formula; space group; system; expt.; method; remark; theoretical bandgap energy [eV]
tetragonal Si₂CGe; No. 122; +2% biaxial (001) strain at constant perpendicular cell length; -; PBE0@PBE; -; 1.57
orthorhombic CuSbF₂Br₂; No. 31; cell parameters taken from CuSbF₂Cl₂; -; PBEsol0; -; 2.94
trigonal AuCuSn₂; No. 164; -; -; LDA (VWN); -; 0.00
tetragonal ordered Mg₀.₅Zn₀.₅O; No. 123; -; Mg0.5Zn0.5O (alloy): band gap = 4.5 eV (film); HSE06@PBE; -; 3.49
ε-iron monosilicide; -; +1% (111) biaxial strain; unstrained FeSi (B20, P213): band gap = 0.05 eV (at low temperature, approximate); HSE06; doubtful: the k-points may have missed a band edge, or a crossing of bands; 1.44
tetragonal strontium hydride; No. 136; -; -; LDA; -; 1.98
monoclinic As₄P₃Cl₃; No. 7; +1.5% (001) biaxial strain; -; HSE06@PBE; -; 1.22
monoclinic ordered SnS₁.₂₅Se₀.₇₅; No. 8; -0.8% [100] uniaxial strain; unstrained SnS1.25Se0.75 (alloy, P-3m1): optical gap = 1.71 eV (300 K, piezoreflectance); HSE06@PBE; -; 1.20
Hf3ZrO8; P-42m; +0.8% biaxial strain in the (001) plane; -; HSE06@PBE; -; 6.25
antiperovskite Na₃OI; -; -1.2% (001) biaxial strain; -; HSE06@PBE; -; 3.54
orthorhombic bismuth tantalate; No. 31; -; BiTaO4 (phase not stated): band gap = 2.7 eV; WC; -; 2.34
Ta6AgAl; Pm-3; -0.75% biaxial strain in the (001) plane; -; SCAN; -; 0.00